Calculated properties

Q: What does LDA give for trigonal WMo2S2Se2Te2 in P3m1 (-2% (0001) biaxial strain) (remark: doubtful: the gap is so narrow that the bands may be crossed or inverted)?
A: The calculated direct gap Eg,dir is 0.501 eV.

Q: What does MACE-MPA-0 (machine-learned potential) give for Ti9Zn3CN2 in P-3m1?
A: The formation energy per atom is -0.75 eV atom⁻¹.

Q: What does rVV10 give for triclinic C48H26N20 in P-1 (pressurized to 3 GPa)?
A: The distance from N to its farthest first-shell neighbor is 1.381 angstrom and the volume change is -11.94 %.

Q: What does r2SCAN give for orthorhombic IrNiZn6 in Pmm2?
A: The mass density is 10.13 g/cm^3, the mean NN distance is 2.566 angstrom, the length of lattice vector a is 4.238 angstrom, the cell length b is 5.245 angstrom, the cell parameter along the c axis is 4.743 angstrom and the average distance from the Ni site to its 12 nearest neighbors is 2.631 angstrom.

Q: What does r2SCAN-L give for orthorhombic Zr5Tl in Amm2?
A: The electronic density of states near the Fermi level (within about 0.2 eV) is 1.180 states/eV per atom.

Q: What does r2SCAN+D3(BJ) give for MgAu2F12 in P-4m2 (at 2 GPa)?
A: The volume change is -6.060 %.

Q: What does PBEsol give for trigonal CoNiIr in P3m1?
A: The average volume per atom is 12.0 Å³ per atom.

Task: estimate the SOGGA result for Ti4Rh4Sb3As in P-43m.
Answer: formation energy per atom -0.84 eV atom⁻¹

Task: estimate the BEEF-vdW result for cubic UAl2 in Fd-3m.
Answer: electronic density of states near the Fermi level (within about 0.2 eV) 1.777 states/eV per atom, spin polarization around the Fermi energy 59.60 % and largest local magnetic moment (spin contribution) 2.526 μ_B

Task: estimate the SevenNet-l3i5 (machine-learned potential) result for trigonal SrScIr2Ga2 in P-3m1.
Answer: elastic tensor component C44 21.57 GPa, νH 0.355, longitudinal wave velocity of the polycrystalline aggregate 3.543 km/s, polycrystalline transverse sound velocity 1.681 km/s and Debye characteristic temperature from elastic data 205.2 K

Q: What does r2SCAN give for CsLaSn2O6 in P4/mmm (-0.5% uniaxial strain along [001])?
A: The average volume per atom is 13.9 Å³ per atom.

Q: What does BEEF-vdW give for tetragonal Ca4CuO5 in I4/m?
A: The magnetic moment per atom is 0.10 μ_B/atom.

Task: estimate the PET-MAD-S 1.6 (machine-learned potential) result for C54 TiGe2 in Fddd (-3% uniaxial strain along [010]).
Answer: ΔE vs. the undeformed cell 7.764 meV atom⁻¹ and uniaxial tensile stress (negative in compression) -5.396 GPa

Task: estimate the HSE06 result for rhombohedral Cd3HgS2Se2 in R3m.
Answer: formation energy per atom -0.61 eV atom⁻¹

Q: What does r2SCAN give for orthorhombic Fe3Co5 in Pmmm (remark: doubtful: it includes the strain energy of another functional's geometry)?
A: The formation energy per atom is -0.15 eV atom⁻¹.

Task: estimate the r2SCAN+D3(BJ) result for SbSc3Se6 in P21/m.
Answer: formation energy per atom -1.51 eV atom⁻¹

Task: estimate the SevenNet-0 (machine-learned potential) result for tetragonal CoPd3 in P4/nmm.
Answer: average volume per atom 14.4 Å³ per atom

Task: estimate the r2SCAN result for tetragonal Ti2Nb3Co5 in P4/mmm.
Answer: calculated band-gap energy 0.00 eV

Task: estimate the PBEsol+D3 result for tetragonal Rb2CaF2I2 in I4/mmm.
Answer: orientationally averaged effective hole mass (harmonic average) 0.886 m_0, modulus of rigidity (Hill average) 15.55 GPa, VRH Young's modulus 38.54 GPa, elastic tensor component C11 52.06 GPa and elastic tensor component C12 28.69 GPa

Q: What does r2SCAN give for tetragonal HgWO4 in I4_1/a?
A: The formation energy per atom is -1.64 eV atom⁻¹.
When HgWO4 (C2/c) is measured, the formation enthalpy is -937 kJ/mol, or -1.62 eV/atom (298 K).

Task: estimate the PBEsol result for orthorhombic Ba2In2O5 (-1% (001) biaxial strain).
Answer: average volume per atom 16.7 Å³ per atom
Experimentally, unstrained Ba2In2O5 (Ima2) has a volume of 16.97 Å³/atom (diffraction).

Task: estimate the r2SCAN result for orthorhombic V2WO8 in Cmm2.
Answer: length of lattice vector a 3.693 angstrom, cell length b 19.27 angstrom, mass density 4.862 g/cm^3, mean NN distance 1.742 angstrom and distance from V to its farthest first-shell neighbor 1.998 angstrom

Q: What does PBEsol give for YBiTe in P4/nmm?
A: The mass density is 8.190 g/cm^3, the mean NN distance is 3.109 angstrom, the length of lattice vector a is 4.332 angstrom, the cell parameter along the c axis is 9.194 angstrom and the average distance from the Y site to its 9 nearest neighbors is 3.267 angstrom.

Q: What does evGW@r2SCAN give for orthorhombic CaPb2Hf3O9 in Cmmm (pressurized to 3 GPa)?
A: The calculated band-gap energy is 3.90 eV.